Calculated properties

Task: estimate the WC result for CsRu2As2 [I4/mmm, tetragonal] (remark: doubtful: it includes the strain energy of another functional's geometry).
Answer: formation energy per atom -0.35 eV atom⁻¹

Task: estimate the BLYP result for Pd8AuIn2 [Immm, orthorhombic] (remark: doubtful: it includes the strain energy of another functional's geometry).
Answer: formation energy per atom -0.18 eV atom⁻¹

Task: estimate the DFT-PBEsol result for Ba4SiGeTe8 [Pm, monoclinic].
Answer: formation energy per atom -1.04 eV atom⁻¹

Q: What does r2SCAN+rVV10 give for Zr2TiSe3Te3 [Cm, monoclinic]?
A: The formation energy per atom is -1.22 eV atom⁻¹.

Q: What does SOGGA give for Nb2NiAl3 [P6_3/mmc, hexagonal] (remark: doubtful: it includes the strain energy of another functional's geometry)?
A: The formation energy per atom is -0.52 eV atom⁻¹.

Task: estimate the DFT-PBEsol result for Au3Ag2In [P2/m, monoclinic].
Answer: formation energy per atom -0.10 eV atom⁻¹

Task: estimate the DFT-PBEsol result for Ti5In4Ga [P4/mmm, tetragonal].
Answer: formation energy per atom -0.28 eV atom⁻¹

Q: What does BEEF-vdW give for CeRh2B2C [I4/mmm, tetragonal] (remark: doubtful: it includes the strain energy of another functional's geometry)?
A: The formation energy per atom is -0.63 eV atom⁻¹.

Task: estimate the DFT-PBEsol result for D024 TiNi3.
Answer: formation energy per atom -0.51 eV atom⁻¹
Experiment gives TiNi3 (P63/mmc) a formation enthalpy of -169 kJ/mol (by direct synthesis calorimetry).

Q: What does DFT-PBEsol give for TaSi [P2_13, cubic]?
A: The formation energy per atom is -0.52 eV atom⁻¹.

Task: estimate the MACE-MPA-0 (machine-learned potential) result for PtSn2V2Se10 [Cm, monoclinic] (remark: doubtful: it includes the strain energy of another functional's geometry).
Answer: formation energy per atom -0.42 eV atom⁻¹

Task: estimate the TM result for LaPd2Ga [R-3m, rhombohedral] (remark: doubtful: it includes the strain energy of another functional's geometry).
Answer: formation energy per atom -0.78 eV atom⁻¹

Task: estimate the r2SCAN+rVV10 result for Ti2WNi [P4/mmm, tetragonal].
Answer: formation energy per atom -0.18 eV atom⁻¹

Task: estimate the DFT-HSE06 result for ScGeSe [P4/nmm, tetragonal].
Answer: formation energy per atom -1.17 eV atom⁻¹

Task: estimate the DFT-PBEsol result for TiVCrMn [F-43m, cubic].
Answer: formation energy per atom -0.15 eV atom⁻¹

Q: What does vdW-DF give for Rh4CuNi3Al4 [Amm2] (remark: doubtful: it includes the strain energy of another functional's geometry)?
A: The formation energy per atom is -0.26 eV atom⁻¹.

Q: What does DFT-PBEsol give for Ag5Cu4 [Fmm2, orthorhombic]?
A: The formation energy per atom is 0.09 eV atom⁻¹.

Q: What does DFT-r2SCAN give for Hf3V2S10 [C2/m, monoclinic] (remark: doubtful: it includes the strain energy of another functional's geometry)?
A: The formation energy per atom is -1.47 eV atom⁻¹.

Q: What does DFT-r2SCAN give for Mg2Ir2Li3Zn [C222]?
A: The formation energy per atom is -0.21 eV atom⁻¹.

Q: What does PET-OMAD-S (machine-learned potential) give for CuSn2 [Fm-3m, cubic]?
A: The formation energy per atom is -0.01 eV atom⁻¹.

Task: estimate the PET-OMat-S (machine-learned potential) result for La3MnAlS7 [P63] (remark: not the ground state).
Answer: formation energy per atom -1.74 eV atom⁻¹

Task: estimate the DFT-HSE06 result for Pd3AgZn [C2/m, monoclinic] (remark: doubtful: it includes the strain energy of another functional's geometry).
Answer: formation energy per atom -0.40 eV atom⁻¹

Task: estimate the DFT-HSE06 result for Bi2Si3O9 [P63/m] (remark: doubtful: it includes the strain energy of another functional's geometry).
Answer: formation energy per atom -2.37 eV atom⁻¹

Task: estimate the r2SCAN+rVV10 result for LaIrO4 [P2_1/c, monoclinic].
Answer: formation energy per atom -2.08 eV atom⁻¹

Q: What does BEEF-vdW give for Cd4ZnS5 [Imm2] (remark: doubtful: it includes the strain energy of another functional's geometry)?
A: The formation energy per atom is -0.71 eV atom⁻¹.

Q: What does DFT-r2SCAN give for Ta5W4Mo [P4/mmm, tetragonal]?
A: The formation energy per atom is -0.12 eV atom⁻¹.

Q: What does DFT-r2SCAN give for BiAsTe3 [P21/m] (remark: doubtful: it includes the strain energy of another functional's geometry)?
A: The formation energy per atom is -0.07 eV atom⁻¹.

Q: What does DFT-HSE06 give for FeCo3Pt4Ni6 [Pm, monoclinic] (remark: doubtful: it includes the strain energy of another functional's geometry)?
A: The formation energy per atom is -0.20 eV atom⁻¹.

Task: estimate the PET-MAD-S 1.6+D3(BJ) (machine-learned potential) result for Sc2In2Al2GaN7 [Cm, monoclinic].
Answer: formation energy per atom -1.03 eV atom⁻¹

Task: estimate the r2SCAN+rVV10 result for Rh8Pd [I4/mmm, tetragonal] (remark: doubtful: it includes the strain energy of another functional's geometry).
Answer: formation energy per atom 0.03 eV atom⁻¹

Q: What does OFR2 give for TiCo2NiSi2 [Pmn2_1, orthorhombic] (remark: doubtful: it includes the strain energy of another functional's geometry)?
A: The formation energy per atom is -0.59 eV atom⁻¹.

Task: estimate the DFT-HSE06 result for CdBe2HgTe4 [I-4, tetragonal].
Answer: formation energy per atom -0.44 eV atom⁻¹